Simulation summary

a learned potential, harmonic, on a structure that the potential relaxed and DFT didn't gives NaNi2TeO6 (C2, no. 5) (element: Ni) a lowest zone-center optical phonon frequency (MLIP, imaginary shown as negative) of 118 1/cm, a maximum phonon frequency at Γ from a machine-learned interatomic potential (no NAC) of 689 1/cm, a lowest phonon frequency at cell-doubling wavevectors from a machine-learning potential (negative if imaginary) of 30 1/cm, a most negative phonon frequency (MLIP, 0 if no imaginary modes) of 0 1/cm, a highest phonon wavenumber calculated with a machine-learning force field of 704 1/cm and an average phonon frequency from a machine-learning interatomic potential of 385 1/cm.
DFT (r2SCAN) gives La2CuO3F2 (Cccm) a largest atomic magnetic moment of 0.53 μB, a magnetization of 0.00 T and a lowest energy among non-FM spin configurations, referenced to FM of -107 meV per magnetic atom.
DFT (r2SCAN) predicts that Rb2KRhF6 (Fm-3m) has a theoretical VBM–CBM gap of 2.82 eV.
r2SCAN+rVV10 gives CaBe(OH)4 (Cc) a signed distance to the hull of all other phases (positive above) of 42 meV per atom.
r2SCAN+rVV10 gives Cs2ThUTe6 (Fm-3m) (remark: the magnetic order is undecided) a largest atomic magnetic moment of 1.48 μB, a magnetization of 0.02 T, a magnitude of the spin polarisation of the Fermi-level density of states of 2 % and a lowest energy among non-FM spin configurations, referenced to FM of -11 meV per magnetic atom.
PBEsol+DMFT at 600 K predicts that high-temperature tetragonal La2CuO4 (double counting: following, kelvin: 600) has a proportion of states on the magnetic ions at that gap's poorer edge of 41 %.
DFT (r2SCAN) gives GdPd7B2 (Fm-3m, no. 225) (remark: the magnetic order is undecided) a net magnetization of 0.72 Bohr magnetons per atom.
DFT (r2SCAN) predicts that LiCrTe2 (P-3m1) has a volume of 23.6 Å³ per atom.
DFT (r2SCAN) gives Be2PN3 (Cmc2_1, no. 36) a crystal density of 3.23 g/cm^3, a signed distance to the hull of all other phases (positive above) of -164 meV per atom and a cohesive energy of 5.39 eV atom⁻¹.
r2SCAN+rVV10 gives CsPdF3 (I4/mcm, no. 140) (spin-restricted) a formation enthalpy of -2.12 eV atom⁻¹.
DFT (r2SCAN) predicts that Li4Mn2As3 (C222) has a crystal density of 3.72 g/cm^3, a signed distance to the hull of all other phases (positive above) of 25 meV per atom, a cohesive energy of 3.07 eV atom⁻¹ and a Fermi-level density of states of 0.22 per eV per atom.
DFT (r2SCAN) gives Be3H4F2 (C2, no. 5) a formation enthalpy of -1.19 eV atom⁻¹.
hybrid DFT (HSE06) gives layered Li2MnO3 an Eg (HSE06) of 4.20 eV. Experiment gives Li2MnO3 (C2/m) an optical gap of 2.03 eV (roughly, at an unstated temperature, from the optical absorption edge).
r2SCAN+rVV10 gives Hg3SeS2 (C2, no. 5) a volume of 24.6 Å³ per atom.
DFT (r2SCAN) predicts that LaOsPtP2 (P4/nmm, no. 129) has a formation enthalpy of -1.01 eV atom⁻¹.
hybrid DFT (HSE06) predicts that Be11C4N2 (P3m1) has a theoretical minimum vertical gap between the valence and conduction bands of 3.65 eV.
r2SCAN+rVV10 gives NdInTe2 (R-3m, no. 166) (remark: 4f moments left out) a net magnetization of 0.00 Bohr magnetons per atom.
DFT (PBE) predicts that FeNbO4 (F-43m, no. 216) has a crystal density of 2.25 g/cm^3 and a cohesive energy of 6.11 eV atom⁻¹.
hybrid DFT (HSE06) gives InF3 (R-3c, no. 167) a theoretical VBM–CBM gap of 6.46 eV. When it is measured, the band gap is 8.2 eV.
r2SCAN+U+rVV10 predicts that RbMnFeCl6 (F-43m, no. 216) has a formation enthalpy of -1.47 eV atom⁻¹.
DFT (PBE) predicts that Cs4PdSn4 (C2/c) has a formation enthalpy of -0.36 eV atom⁻¹.
DFT (PBE) predicts that CsPt2S3 (R-3m, no. 166) has a volume of 26.9 Å³ per atom.
r2SCAN+U+rVV10 predicts that CsMo2Br6Cl (I41/amd) has a crystal density of 4.68 g/cm^3 and a signed distance to the hull of all other phases (positive above) of 62 meV per atom.
DFT (r2SCAN) gives Li2LuYO4 (I-4m2, no. 119) a crystal density of 5.77 g/cm^3, a signed distance to the hull of all other phases (positive above) of 22 meV per atom and a cohesive energy of 6.03 eV atom⁻¹.